First-principles data

compound & space group & system & method & remark & result & experiment \\
\hline
Cu3SbS4 & P-43m & - & optB88-vdW & without LO-TO splitting & highest Γ-point phonon frequency 288 cm⁻¹ & Cu3SbS4 (I-42m): highest zone-centre phonon = 344 cm⁻¹ (film, Raman) \\
HfTiN2S & I4mm & +0.5% biaxial strain in the (001) plane & GGA-PBEsol & - & V/N 18.1 Å^3/atom & - \\
ilmenite-type LiNbO3 & - & - & PET-OMat-S (machine-learned potential) & - & lowest optical-branch frequency at the BZ center (negative for an imaginary mode) 158.2 cm⁻¹ & - \\
AuCuSb2 & Amm2 & - & PET-OMat-S (machine-learned potential) & - & lowest optical-branch frequency at the BZ center (negative for an imaginary mode) 50.77 cm⁻¹ & - \\